Formula, Symmetry, Case, Functional, Atomic volume [Å³/atom], experiment
RuTeSe, #31, -, r2SCAN, 20.8, -
TlAgHgTeSe, Pnma, no spin, r²SCAN+rVV10, 27.3, -
YMgTl, P63mc, -, r2SCAN, 25.3, YMgTl (P-62m): volume = 24.92 Å³/atom (diffraction)
LiBH4, Cc, -, r2SCAN, 8.2, -
fergusonite LuNbO4, C2/c, -, r²SCANh, 11.8, -
Ba2BiSbO6, R-3, -, PBE, 16.2, volume = 15.66 Å³/atom (diffraction)
NaBaScP₂, #119, -, HSEsol, 24.9, -
SrAgSF, P4/nmm, -, HSEsol, 18.2, -
LiLuOF₂, #63, -, r2SCAN, 11.2, -
Tl2CrCl4, Cmce, -, r²SCAN+U, 28.4, -
Li₂RhGa, #225, -, r2SCAN, 12.5, Li2RhGa (F-43m): volume = 13.72 Å³/atom (diffraction)
CsNaH2, Cmce, -, r2SCAN, 24.7, -
GdIr₃Be₂, #191, -, r2SCAN, 14.5, -
VSiP, #12, -, r2SCAN, 14.1, -
RbSnI₃, #63, -, r2SCAN, 43.4, RbSnI3 (Pnma): volume = 41.84 Å³/atom (diffraction)
ilmenite-type LiAsO₃, -, -, PBE, 10.0, volume = 9.48 Å³/atom (diffraction)
Mn₄Al₅Cr₃O₁₆, #6, -, r²SCAN+U, 10.2, -
Fe3Co, P4/mmm, -, r2SCAN, 11.5, -
Y₃Rh₂IrSn₃, #189, -, r2SCAN, 21.1, -
Cs₂MgI₄, #40, -, r²SCAN+rVV10, 48.7, -
Li₃Fe₂O₈, #5, -, PBE, 13.1, -
LiCoWCl₆, #3, -, r²SCAN+U, 23.3, -
Ti₂MoPb, #131, -, r2SCAN, 17.9, -
IrSeBr, Pnma, no spin, r²SCAN+D4, 22.4, -